Simulation summary

When orthorhombic Zr3Pt4Ge4 [No. 71] is calculated with GGA-PBEsol, the atomic volume is 16.9 Å³ per atom.

We ran rigid-ion Morse (force field) on triclinic Zn4Si3GeO12 [No. 2] and found that its atomic volume is 8.7 Å³ per atom.

We ran GGA-PBEsol on Li8Cu [I4/mmm] and found that its atomic volume is 17.4 Å³ per atom.

We ran r²SCAN on monoclinic FeHgO [No. 12] (non-spin-polarized) and found that its atomic volume is 16.7 Å³ per atom.

We ran SevenNet-l3i5 (machine-learned potential) on hexagonal CrO [No. 189] (remark: not the ground state) and found that its atomic volume is 11.3 Å³ per atom.

We ran MS2 on orthorhombic Zr2Co2Li [No. 71] (uniaxial strain ∥ [010]: -3%) and found that its atomic volume is 15.1 Å³ per atom.

Experiment gives C14H8O2 (P21/c) at ambient pressure a volume of 9.81 Å³/atom (197 K, diffraction). We ran PET-OMat-S+D3(BJ) (machine-learned potential) on monoclinic C14H8O2 [No. 14] (pressurized to 1.5 GPa) (remark: doubtful: it relaxed to a cell whose proportions differ from the given one's by over 8%) and found that its atomic volume is 8.6 Å³ per atom.

We ran GGA-PBEsol on orthorhombic In4AlAs2Sb3 [No. 44] and found that its atomic volume is 30.8 Å³ per atom.

We ran GGA-PBEsol on hexagonal InGaS3 [No. 169] (pressurized to 3 GPa) and found that its atomic volume is 21.5 Å³ per atom.

When C2N2Se (Pbca) at ambient pressure is measured, the volume is 18.94 Å³/atom (200 K, diffraction). We ran r2SCAN+D3(BJ) on orthorhombic C2N2Se [No. 64] (pressurized to 6 GPa) and found that its atomic volume is 15.7 Å³ per atom.

We ran r²SCAN on trigonal Hf3Ta2VN6 [No. 156] (remark: doubtful) and found that its atomic volume is 10.7 Å³ per atom.

In the lab, unstrained ZnTe (P63mc) shows a volume of 27.59 Å³/atom (diffraction). When hexagonal ZnTe [No. 186] (-2.4% biaxial strain parallel to (10-10)) is calculated with GGA-PBEsol, the atomic volume is 27.1 Å³ per atom.

We ran SevenNet-l3i5 (machine-learned potential) on tetragonal CrRh4RuAl2 [No. 123] and found that its atomic volume is 13.9 Å³ per atom.

When cubic MnAl [No. 221] is calculated with SevenNet-l3i5 (machine-learned potential), the atomic volume is 12.8 Å³ per atom.

We ran r²SCAN on monoclinic ScHf2VC4 [No. 10] (-4.5% biaxial strain parallel to (010)) and found that its atomic volume is 10.8 Å³ per atom.

We ran GGA-PBEsol on tetragonal Ge13C [No. 119] and found that its atomic volume is 21.1 Å³ per atom.